crystal, symmetry, system, measured, method, remark, result
WPt2Se4Te2, "C2/m, No. 12", -, -, rVV10, -, volume 24.3 Å³/atom
HfAuCuIn, "F-43m, No. 216", keeping the HfPdCuIn lattice, -, DFT-PBEsol, -, "density of states within about 0.2 eV of the Fermi level 0.318 states/eV per atom; mean Fermi velocity 7.288 10⁵ m/s; Drude plasma energy (mean over directions) 5.455 eV; resistivity times mean free path, ρλ (mean over directions) 13.22 10⁻¹⁶ Ω m²"
Sc5BN6, P2/m, -, -, MACE-MPA-0 (machine-learned potential), -, volume 10.9 Å³/atom
BaCaCu4Si4, Cmmm, -, -, DFT (LDA), -, calculated band gap 0.00 eV
Ca6Cu2AuBi3, Immm, -, -, DFT (LDA), doubtful: it includes the strain energy of another functional's geometry, energy of formation -0.60 eV/atom
CdHfF6, Fm-3m, -, -, PET-MAD-S 1.6 (machine-learned potential), -, energy of formation -3.48 eV/atom
rock-salt titanium nitride, "Fm-3m, No. 225", -, plasma energy = 7 eV, DFT (LDA), -, "density of states within about 0.2 eV of the Fermi level 0.392 states/eV per atom; mean Fermi velocity 7.414 10⁵ m/s; Drude plasma energy (mean over directions) 8.007 eV; resistivity times mean free path, ρλ (mean over directions) 5.859 10⁻¹⁶ Ω m²"
Ag4SrP2, R-3m, -, -, DFT-PBEsol, -, elastic constant C33 104.1 GPa; elastic constant C44 26.08 GPa; Poisson's ratio (Hill average) 0.353; longitudinal speed of sound in a polycrystal 3.939 km/s; transverse speed of sound in a polycrystal 1.877 km/s; elastic Debye temperature 235.5 K
monoclinic tungsten diphosphide, -, -, -, DFT-HSE06, -, density of states within about 0.2 eV of the Fermi level 0.167 states/eV per atom
Ag2AuIn, F-43m, -, -, PET-MAD-S 1.6 (machine-learned potential), -, energy of formation -0.09 eV/atom
TaMoCo6, P4/mmm, -, -, DFT-HSE06, -, density of states within about 0.2 eV of the Fermi level 0.598 states/eV per atom
K2CsNbO4, "I-4, No. 82", -, -, MACE-MPA-0 (machine-learned potential), -, bulk modulus 29 GPa
Hf2GaP, "P63/mmc, No. 194", -, -, DFT-r2SCAN, -, lowest optical phonon at the zone centre (negative if imaginary) 63.26 cm⁻¹
3R β-CuCNS, -, +1% uniaxial strain parallel to [11-20], -, DFT-r2SCAN, -, lowest optical phonon at the zone centre (negative if imaginary) 118.2 cm⁻¹; mean electronic relative permittivity 4.580; long-wavelength refractive index (mean over directions) 2.140
CuIn3P2S2, P-4m2, -, -, DFT-PBEsol, -, shear modulus (Hill average) 27.91 GPa; Young's modulus (Hill average) 73.89 GPa; elastic constant C11 119.2 GPa; elastic constant C12 35.55 GPa; elastic constant C13 57.73 GPa; elastic constant C33 89.24 GPa
NaLi2F3, "Immm, No. 71", -, -, SevenNet-l3i5 (machine-learned potential), without LO-TO splitting, top optical phonon 487 cm-1
BaMn2PAs, "I4mm, No. 107", -, -, PBEsol+DMFT, -, largest lasting moment of a d shell in the paramagnet 1.895 μB; largest instantaneous moment of a d shell 2.608 μB
LaPtCu4, "P-6m2, No. 187", -, -, PET-OMAD-S (machine-learned potential), -, energy of formation -0.31 eV/atom
CaHgBr2, "R-3m, No. 166", -, -, DFT-PBEsol, -, elastic Debye temperature 98.38 K
PtAg5, "Cmmm, No. 65", -, -, SevenNet-l3i5 (machine-learned potential), -, lowest optical phonon at the zone centre (negative if imaginary) 91.05 cm⁻¹
Cd2HgZn2Se5, "R3m, No. 160", -, -, DFT-r2SCAN, -, calculated smallest direct gap 0.571 eV
In3AlS6, Cm, at 2 GPa, -, DFT (LDA), -, calculated smallest direct gap 0.914 eV
HfRuCoP2, "I-4m2, No. 119", -, -, DFT-PBEsol, -, phonon-limited resistivity at 300 K 31.7 μΩ cm
cadmium sulfide (CdS), "P42/mnm, No. 136", -2.4% uniaxial strain parallel to [110], "CdS (F-43m): highest zone-centre phonon = 246 cm⁻¹ (film, 4.1 nm, 100 K, in situ resonant Raman)", DFT-r2SCAN, without LO-TO splitting, top optical phonon 315 cm-1
HfZrInAl, "P4mm, No. 99", keeping the HfTiInAl lattice, -, DFT-r2SCAN, -, resistivity from phonons at 300 K (in the basal plane) 12.99 μΩ cm; resistivity from phonons at 300 K (along c) 54.85 μΩ cm; electron-phonon coupling constant λ 0.394; electrons' mean free path at 300 K 7.154 nm
β-zinc pyrophosphate, "C2/m, No. 12", -, Zn2P2O7 (C2/c): volume = 10.96 Å³/atom (diffraction), DFT-HSE06, -, volume 10.9 Å³/atom
Pb7Sn3, "C2/m, No. 12", under biaxial strain of +2% in the (001) plane, -, PET-OMAD-S (machine-learned potential), -, lowest optical phonon at the zone centre (negative if imaginary) 21.29 cm⁻¹
Sr2CuRuFe2Si4, "C222, No. 21", -, -, r2SCAN+rVV10, -, energy of formation -0.40 eV/atom
CsCl2, "C2/m, No. 12", -, -, DFT-HSE06, -, energy of formation -1.43 eV/atom
NbPdAl, I4mm, on the lattice of NbPdGa, -, DFT-HSE06, -, calculated band gap 0.00 eV
Pb4HgS3Se2, I4mm, -, -, optB86b-vdW, -, density of states within about 0.2 eV of the Fermi level 0.126 states/eV per atom
PbSWO6, "P3, No. 143", -, -, DFT-PBEsol, -, bulk modulus 44 GPa